GaAlBiSb [Cc], +3% shear strain between [001] and [010]; HISS; calculated smallest valence-to-conduction band gap at the same k-point: 0.798 eV; ΔE vs. the undeformed cell: 3.094 meV/atom; shearing stress: 1.104 GPa
Li3H3I2ClBr3 [Cm, No. 8]; r2SCAN+D3(BJ)-ATM; calculated smallest valence-to-conduction band gap at the same k-point: 4.512 eV
chalcopyrite ZnSnN2 [I-42d], +0.5% biaxial strain in the (001) plane; HSE06; calculated smallest valence-to-conduction band gap at the same k-point: 1.216 eV; ΔE vs. the undeformed cell: 0.364 meV/atom; ⟨σ∥⟩ (tension positive): 0.865 GPa
Sc3InN4 [I4/mmm], -1% uniaxial strain along [001]; GGA-PBEsol; calculated smallest valence-to-conduction band gap at the same k-point: 0.625 eV
Zn2Sn2As3Sb [C2], -2.4% biaxial strain in the (001) plane, other dimensions held; HSE06; calculated smallest valence-to-conduction band gap at the same k-point: 0.654 eV; ΔE vs. the undeformed cell: 14.24 meV/atom; ⟨σ∥⟩ (tension positive): -3.629 GPa
Sc2S2Te [Immm], +4.5% biaxial strain in the (100) plane, other dimensions held; HSE06; calculated smallest valence-to-conduction band gap at the same k-point: 2.194 eV
SrAg2SiSTe3 [Cm, No. 8], on the lattice of BaAg2SiSTe3; HSE06; calculated smallest valence-to-conduction band gap at the same k-point: 1.692 eV
elpasolite CLLC; r²SCAN; calculated smallest valence-to-conduction band gap at the same k-point: 5.237 eV
Ba2LaBiO6 [C2/m], -4.5% uniaxial strain along [010], other dimensions held; HSE12; calculated smallest valence-to-conduction band gap at the same k-point: 4.763 eV; ΔE vs. the undeformed cell: 21.75 meV/atom; stress along the uniaxial loading direction (positive for tension): -9.595 GPa; vs measured: unstrained Ba2LaBiO6 (C2/m): band gap = 1.6 eV (optical absorption)
SrCdBiF [P4/nmm, No. 129]; PBEsol+D3; calculated smallest valence-to-conduction band gap at the same k-point: 0.270 eV
CsNa2YCl6 [R3, No. 146]; HISS; calculated smallest valence-to-conduction band gap at the same k-point: 7.307 eV
Ag2ZnSnS4 [I-42m]; HSE06; calculated smallest valence-to-conduction band gap at the same k-point: 1.401 eV
NaLaTe2 [P-3m1, No. 164]; MS2; calculated smallest valence-to-conduction band gap at the same k-point: 2.080 eV
BaAgSeF [P4/nmm]; HSE06; calculated smallest valence-to-conduction band gap at the same k-point: 2.240 eV
NbTe2Br2 [P-1, No. 2], +1.5% biaxial strain in the (001) plane; GLLB-SC; calculated smallest valence-to-conduction band gap at the same k-point: 1.043 eV
CsNaOsO4 [I-4, No. 82]; SCAN+rVV10; calculated smallest valence-to-conduction band gap at the same k-point: 1.519 eV
AlB3N4 [Pm, No. 6], -1.5% uniaxial strain along [001], other dimensions held; HSE06; calculated smallest valence-to-conduction band gap at the same k-point: 5.007 eV
Mg2SeTe [P4/mmm, No. 123]; r2SCAN0; calculated smallest valence-to-conduction band gap at the same k-point: 2.736 eV
Mg2SnZnO4 [Pmm2, No. 25]; HSE06; calculated smallest valence-to-conduction band gap at the same k-point: 2.605 eV; reciprocal of the direction-averaged inverse hole effective mass: 0.802 m_e
CaHfGeO5 [C2/c, No. 15], +3% biaxial strain in the (001) plane, other dimensions held; RS-DDH+SOC; calculated smallest valence-to-conduction band gap at the same k-point: 6.342 eV
ZnSe (zinc selenide), at 0.5 GPa; N12-SX; calculated smallest valence-to-conduction band gap at the same k-point: 2.519 eV; vs measured: ZnSe (cubic, F-43m) at ambient pressure: band gap = 2.8 eV
Ga3AlBAs5 [R3m, No. 160], on the lattice of Ga3AlBP5; r2SCAN+SOC; calculated smallest valence-to-conduction band gap at the same k-point: 0.427 eV
SiC (silicon carbide) [Pnnm, No. 58]; HSE06; calculated smallest valence-to-conduction band gap at the same k-point: 2.847 eV; vs measured: SiC (3C, F-43m): smallest direct gap = 6.0 eV (298 K)
diamond (carbon); HISS; calculated smallest valence-to-conduction band gap at the same k-point: 7.865 eV; vs measured: smallest direct gap = 7.3 eV (ultraviolet reflectance with Kramers-Kronig analysis)